Computed values

- alunite (KAl3(SO4)2(OH)6): r2SCAN+D3 length of lattice vector a 6.972 Å, unit-cell edge length c 17.015 Å; vs experiment: a = 6.982, c = 17.32 Å (alunite)
- cubic BaSnO3: r2SCAN+rVV10 binding energy per atom relative to free atoms 5.41 eV atom⁻¹
- CsPbI2Br (Pnma): r2SCANh atomic volume 45.9 Å³ per atom; vs experiment: CsPbI2Br (P21/m): volume = 48.16 Å³/atom (295 K, diffraction)
- K3Nb2AsSe11 (Cc, no. 9): PBE0 calculated E_g 2.70 eV
- TlCl (Pm-3m): r2SCAN+D4 (remark: without LO-TO splitting) top zone-centre optical mode 49 cm-1; vs experiment: zone-centre TO phonon = 63 cm⁻¹ (infrared reflectivity oscillator fit)
- alpha-CdSO4 (Pmn21): r2SCAN+D4 atomic volume 12.1 Å³ per atom; vs experiment: volume = 12.12 Å³/atom (diffraction)
- stannite-type Cu2CdSnSe4: r²SCAN atomic volume 24.5 Å³ per atom; vs experiment: volume = 24.26 Å³/atom (diffraction)
- LuCoC2 (Amm2, no. 38): OFR2 atomic volume 11.2 Å³ per atom
- HgCr2Se4 (Fd-3m): revPBE+D3 (remark: D3 may have made this false) atomic volume 21.6 Å³ per atom
- Td-WTe2: PBEsol, harmonic, on the crystal relaxed again in that (remark: without LO-TO splitting) top zone-centre optical mode 237 cm-1
- inverse spinel NiFe2O4 (Imma): revPBE+D3 (remark: D3 may have made this false; without LO-TO splitting) top zone-centre optical mode 618 cm-1; vs experiment: NiFe2O4 (spinel, Fd-3m): highest zone-centre phonon = 700 cm⁻¹ (powder, Raman)
- skutterudite LaRu4Sb12: r²SCAN atomic volume 23.9 Å³ per atom
- Cs2Ba3(P2O7)2 (P212121, no. 19): vdW-DF2 length of lattice vector a 9.187 Å, b lattice parameter 9.817 Å, unit-cell edge length c 19.115 Å; vs experiment: a = 9.017, b = 9.606, c = 18.689 Å (296 K, diffraction, on the paper's own axes)
- TiN: optB86b-vdW total magnetic moment per atom 0.00 μ_B/atom
- orthorhombic ZnGeN2: rVV10 atomic volume 11.9 Å³ per atom; vs experiment: volume = 11.40 Å³/atom (diffraction)
- CdSnP2 chalcopyrite: r2SCAN+D3 (remark: of the electrons alone, at long wavelengths) refractive index 3.25, birefringence magnitude 0.0441; vs experiment: refractive index = 3.1 (chalcopyrite, at 1600 nm)
- Ba2ZnV2O8 (P21/c, no. 14): r2SCAN+D4 length of lattice vector a 7.900 Å, b lattice parameter 16.137 Å, unit-cell edge length c 6.140 Å, lattice angle β 90.46 °
- GdAlO3 perovskite (Pnma): HSE06+D3 (remark: in its own antiferromagnetic order) total magnetic moment per atom 0.00 μ_B/atom
- BaAl4Se7 (Pc, no. 7): RPBE ΔH_f -1.07 eV atom⁻¹
- rutile-type MnF2: vdW-DF3-opt2 length of lattice vector a 4.874 Å, unit-cell edge length c 3.300 Å; vs experiment: a = 4.873, c = 3.31 Å (tetragonal, distorted rutile)
- RbAuI3 (C2/m): r2SCAN+D4 atomic volume 40.8 Å³ per atom; vs experiment: volume = 40.85 Å³/atom (295 K, diffraction)
- AlCl3 (C2/m, no. 12): revPBE+D3 calculated E_g 5.17 eV
- AuCu3-type LuPt3: BEEF-vdW ΔH_f -1.02 eV atom⁻¹
- Mo5Ge3 (P63/mcm, no. 193): r²SCAN ΔH_f 0.01 eV atom⁻¹
- AlO(OH) (Pmn21, no. 31): r2SCANh calculated E_g 7.87 eV
- Ba(N3)2 (P21/m, no. 11): HSE06 length of lattice vector a 5.477 Å, b lattice parameter 4.400 Å, unit-cell edge length c 9.707 Å, lattice angle β 99.12 °; vs experiment: a = 5.448, b = 4.399, c = 9.613 Å (single crystal, single-crystal X-ray diffraction, on the paper's own axes)
- rock-salt SrSe (Fm-3m): r2SCAN+D4 bulk modulus K 46 GPa; vs experiment: bulk modulus = 45 GPa
- Eu3Fe5O12 (Ia-3d, no. 230): B3LYP total magnetic moment per atom 0.65 μ_B/atom; vs experiment: saturation moment per atom = 0.139 μB (garnet, 0 K)
- BaSO4 (Pnma, no. 62): optB88-vdW atomic volume 14.5 Å³ per atom; vs experiment: volume = 14.45 Å³/atom (diffraction)
- skutterudite RhAs3: optB86b-vdW aggregate shear modulus 75.5 GPa, effective isotropic Young modulus Y 188 GPa, orientation-averaged Poisson's ratio 0.244, elastic constant C11 232 GPa, elastic constant C12 67.3 GPa, elastic constant C13 67.3 GPa
- Li2CdGeS4 (Pmn21, no. 31): HSEsol atomic volume 20.8 Å³ per atom; vs experiment: volume = 21.10 Å³/atom (296 K, diffraction)
- Bi12TiO20 (I23): GGA-PBEsol length of lattice vector a 10.144 Å; vs experiment: a = 10.174 Å (sillenite, single crystal)